At the PBEsol+D3 level, the (112̄0) facet of Cs₂SiH₆ (P3̄m1, trigonal) (5.7 Å film) shows a theoretical Eg of 1.9 eV.
At the PET-OMat-S (machine-learned potential) level, a neutral vacancy on the As sublattice (next to 4 Ga) in ordered In₀.₂₅Ga₀.₇₅P₀.₅As₀.₅ (Pmm2, orthorhombic) (32-atom cell, from the pure elements) shows an energy of formation of 2.9 eV.
At the r2SCAN+rVV10 level, Cr substituting for V in B2 VRu (Pm-3m) (1 in 16) shows a largest local spin magnetic moment μ_spin of 3.111 μB.
According to DFT-PBEsol, a neutral vacancy on the Mn sublattice (8-fold site) in Al₄Mn₃ (I4/mmm, tetragonal) (35-atom cell) has a mean outward NN displacement Δr around the defect of -0.134 angstrom and a largest displacement of a host atom of 0.153 angstrom.
At the r2SCAN+SOC level, a neutral As self-interstitial in PtYAs (P6₃/mmc, hexagonal) (36-atom cell) shows an average DOS within approximately ±0.4 eV of the Fermi level of 0.251 states/eV per atom.
According to DFT-PBEsol, a neutral vacancy on the O sublattice (next to 1 Ca and 1 Sn) in Sn₃CaBa₄O₁₂ (Im3̄m, cubic) (40-atom cell) has an average DOS within approximately ±0.4 eV of the Fermi level of 0.603 states/eV per atom.
According to MACE-MPA-0 (machine-learned potential), C substituting for N in Ti2ZnN (P63/mmc) (1 in 8) has a substitution energy of 1.9 eV.
At the GW (G0W0@r2SCAN) level, a neutral O interstitial in KSO4 (P-1) (24-atom cell) shows a theoretical max. energy gap near EF of 8.369 eV and a theoretical energy of the lowest unoccupied state relative to the highest occupied state of 8.369 eV.
According to DFT-PBEsol, Ni₅Co₆Fe (Immm, orthorhombic) has a frequency of the lowest Γ-point optical mode (negative values denote imaginary frequencies) of 145.7 1/cm.
According to vdW-DF3-opt2, neutral antisite Se on the Pt sublattice (site 2 of 3) in ordered PtSe₁.₆Te₀.₄ (P3̄m1, trigonal) (45-atom cell) has an average DOS within approximately ±0.4 eV of the Fermi level of 0.317 states/eV per atom.
In experiments on Sn2GaNb5 (I4/mcm), the band gap is 0 eV (a metal, no gap). At the hybrid DFT (HSE06) level, Sn₂GaNb₅ (C2/c, monoclinic) shows a theoretical Eg of 0.0 eV.
At the DFT (r2SCAN) level, Si on the Ga site (6-fold site) in Ga₉Cu₂Ca₃ (Immm, orthorhombic) (5.56% Si) shows an average DOS within approximately ±0.4 eV of the Fermi level of 0.265 states/eV per atom.
According to hybrid DFT (HSE06), the (0 1 0) facet of MoW₂Nb₂Ta (Amm2, orthorhombic) (4.5 Å film) has a theoretical Eg of 0.0 eV.
At the DFT (LDA) level, CoIrLaP₂ (I4̄m2, tetragonal) shows an average DOS within approximately ±0.4 eV of the Fermi level of 0.690 states/eV per atom.
According to DFT (r2SCAN), Cd₄ZnMgS₂Se₄ (Cm, monoclinic) has a ΔHf of -0.9 eV/atom.
At the RS-DDH level, a neutral As self-interstitial in Al₆P₄AsSb (Pm, monoclinic) (48-atom cell) shows a theoretical max. energy gap near EF of 0.584 eV, a theoretical energy of the lowest unoccupied state relative to the highest occupied state of 0.366 eV, a net spin magnetization integrated over the cell of 1 μB and a largest local spin magnetic moment μ_spin of 0.188 μB.
According to DFT-PBEsol, Hg₃STe₂ (C2, monoclinic) has a ΔHf of -0.1 eV/atom.
At the N12 level, a neutral Ag-on-Mg antisite in MgAg5Zn (P4/mmm) (28-atom cell, from the pure elements) shows an energy of formation of 0.4 eV.
At the DFT (r2SCAN) level, the (1 0 0) facet of Pd₂SrP₄ (I4/mmm, tetragonal) (13.8 Å film) shows a mean nearest-neighbor separation of 2.357 angstrom, a film thickness (nucleus to nucleus) of 13.55 angstrom and a shortest interatomic distance of 2.175 angstrom.
According to hybrid DFT (HSE06), Si on the B site in Al₆BAs₇ (R3m, rhombohedral) (1 in 4) (remark: doubtful: it includes the strain energy of another functional's geometry) has a substitution energy of -1.0 eV.
According to r2SCAN+D3(BJ), Te on the Se site (site 2 of 3) in ordered InSe₀.₅S₀.₅ (P3m1, trigonal) (1 in 9) has a unit cell dimension a of 3.964 angstrom, a lattice parameter c of 24.97 angstrom, an average bond length at the dopant site (3 nearest neighbors) of 2.791 angstrom and an atomic volume change ΔΩ/Ω0 of 1.349 %.
According to DFT-PBEsol, Sb on the S site (site 1 of 3) in In₂S₃ (I4₁/amd, tetragonal) (1 in 24) has a substitution energy of 2.5 eV.
At the hybrid DFT (HSE06) level, neutral antisite Ga on the Al sublattice (next to 4 Al and 8 Cu) in Al₄GaCu₇ (P1̄, triclinic) (24-atom cell) shows an average DOS within approximately ±0.4 eV of the Fermi level of 0.183 states/eV per atom.
According to DFT (r2SCAN), the (0 0 1) facet of AlAg (Fd3̄m, cubic) (8.0 Å film) has a work function Φ of 4.3 eV.